DFT (r2SCAN) predicts that a neutral interstitial H atom (H_i) in InAu7O4 (C2/m) (36-atom cell, from the pure elements) has a formation energy of 0.87 eV.

optB88-vdW gives the (110) face of ordered K0.5Na0.5H (P4/mmm) (15.4 Å film) a valence band maximum below the vacuum level of 3.79 eV.

DFT-PBEsol predicts that a neutral Al vacancy in ScInAlN3 (P3m1) (24-atom cell, from the pure elements) (remark: doubtful: it includes the strain energy of another functional's geometry) has a formation energy of 7.42 eV.

DFT-PBE predicts that Na3Au3Sb2 (R-3m) has a crystallographic density Dx of 7.281 g/cc, an average nearest-neighbour interatomic distance of 2.968 Å, a lattice parameter a of 5.821 Å, a lattice parameter c of 21.07 Å and a mean Na–neighbor distance (14 nearest neighbors) of 3.551 Å.

DFT-PBE predicts that BaCuRuAs2 (I-4m2) has a lattice parameter a of 4.128 Å and a lattice parameter c of 12.67 Å.

MACE-MPA-0 (machine-learned potential) predicts that a freestanding sheet of Mo3Se2STe3 has a formation energy per atom of -0.50 eV/atom.

PBE+D3(BJ) predicts that a neutral Te vacancy (3-fold site) in Sb2STe2 (R3m) (35-atom cell, from the pure elements) has a formation energy of 1.57 eV.

DFT-PBE predicts that ordered Zr0.5Ti0.5O2 (P2/c) has a V/N of 13.2 Å³ per atom.

SevenNet-l3i5 (machine-learned potential) predicts that the (110) face of zircon-type HfSiO4 (9.4 Å film) has a surface formation energy of 1.21 J/m².

DFT-PBEsol predicts that the (001) face of tetragonal scheelite BiVO4 (5.8 Å film) has an average nearest-neighbour interatomic distance of 1.810 Å, a z_max − z_min of the slab's atomic positions of 4.564 Å and a shortest interatomic distance of 1.652 Å.

PET-OMat-S (machine-learned potential) gives TaMoN2 (P-3m1) a bulk elastic modulus of 341 GPa.

DFT (LDA) predicts that the (110) face of body-centered cubic Mo (8.8 Å film) has a surface formation energy of 3.25 J/m². In the lab, Mo (Im-3m) shows a mean surface energy of 3 J/m².

DFT-PBE gives ordered Ge0.5Si0.5O2 (Cmmm) a formation energy per atom of -2.06 eV/atom.

DFT-PBE gives the (100) face of polar orthorhombic ZrO2 (7.9 Å film) a valence band maximum below the vacuum level of 7.15 eV.

PET-OMat-S (machine-learned potential) gives Sn replacing In (Sn_In) (4-fold site) in Ca2In2O5 (Ima2) (1 in 8) an energy of substitution of 0.38 eV.

DFT (r2SCAN) predicts that LiPSe2 (Cc) has a directionally averaged hole effective mass (harmonic mean) of 0.607 m₀.

DFT-PBEsol predicts that ordered Sn0.5Si0.25Ge0.25O2 (Immm) has a crystallographic density Dx of 6.225 g/cc, an average nearest-neighbour interatomic distance of 1.869 Å, a lattice parameter a of 6.010 Å, a cell parameter along the b axis of 6.375 Å, a lattice parameter c of 6.491 Å and a mean Ge–neighbor distance (6 nearest neighbors) of 1.925 Å.

DFT-PBEsol predicts that the (010) face of YTlBr4 (Cmmm) (5.2 Å film) has an average nearest-neighbour interatomic distance of 2.844 Å, a z_max − z_min of the slab's atomic positions of 3.718 Å and a shortest interatomic distance of 2.761 Å.

hybrid DFT (HSE06) predicts that a freestanding sheet of Sn2GeSe6 (R-3) (2 layers) has a calculated minimum direct energy gap of 1.193 eV.

r2SCAN+rVV10 gives a freestanding sheet of SnBiSbTe4 (R3m) (2 layers) (remark: doubtful: it includes the strain energy of another functional's geometry) a cleaving energy of 0.28 J/m².

DFT (r2SCAN) gives the (010) face of Ti2CN (C2/m) (6.0 Å film) (remark: doubtful) a density of states within about 0.2 eV of the Fermi energy of 0.464 states/eV per atom.

MACE-MPA-0 (machine-learned potential) predicts that the (100) face of Cu2NiSn (Pmmn) (6.4 Å film) has a surface formation energy of 0.92 J/m².

DFT-PBEsol gives the (111) face of Co3Mn (Pm-3m) (5.9 Å film) (remark: doubtful) an average nearest-neighbour interatomic distance of 2.372 Å, a z_max − z_min of the slab's atomic positions of 3.878 Å and a shortest interatomic distance of 2.362 Å.

rev-vdW-DF2 predicts that 1T-TiTe2 (P-3m1) has a density of states within about 0.2 eV of the Fermi energy of 0.490 states/eV per atom and an average electron speed at the Fermi level of 4.178 10⁵ m/s.

PBE+D3(BJ) gives a freestanding sheet of BiSbTe3 (P2_1/m) (1 layer) a calculated minimum direct energy gap of 1.075 eV.

DFT-PBE predicts that the (010) face of HfTa2Nb2C5 (Cm) (4.5 Å film) (remark: doubtful: it includes the strain energy of another functional's geometry) has a surface formation energy of 1.78 J/m².

DFT-PBE predicts that the (001) face of rock-salt GdN (10.0 Å film) has a surface formation energy of 0.86 J/m².

DFT-PBEsol predicts that Sn substituting for Al (11-fold site) in Ti2NbAl3 (P-3m1) (1 in 18) has an energy of substitution of 0.18 eV.

DFT (r2SCAN) predicts that Cd replacing Ga (Cd_Ga) in YGa2 (P6/mmm) (1 in 16) has a density of states within about 0.4 eV of the Fermi energy of 0.396 states/eV per atom.

DFT-PBE gives Li16Ta2P8O (R-3) a calculated energy band gap of 1.86 eV.

DFT-PBE predicts that KFe2As2 (I4/mmm) has a lattice parameter a of 3.731 Å, a lattice parameter c of 14.29 Å, a crystallographic density Dx of 5.020 g/cc, an average nearest-neighbour interatomic distance of 2.555 Å and a shortest interatomic distance of 2.342 Å. Measurements on it find a = 3.842, c = 13.861 Å (ThCr2Si2 type, X-ray diffraction).

DFT-PBEsol predicts that the (10-10) face of CSi2 (P-3m1) (11.1 Å film) has a workfunction of 4.81 eV.